Calculations on Na4GaCl5 in C2/m (-2% biaxial strain in the (001) plane) with SevenNet-l3i5 (machine-learned potential) yield a cell volume per atom of 23.7 Å³/atom.

Calculations on Al$_6$Ir$_3$Co$_3$Ta$_4$ in C2 with PBEsol yield a cell volume per atom of 14.3 Å³/atom.

Calculations on zinc-blende InP with r2SCANh yield a calculated smallest direct gap of 1.591 eV. As measured, it has a band gap of 1.35 eV (300 K).

With PBEsol+DMFT, we obtain for fcc Ni (under uniaxial strain of +1.5% in the [111] direction) a calculated E$_g$ of 0.00 eV. In experiments on unstrained Ni (Fm-3m), the band gap is 0 eV (a metal, no gap).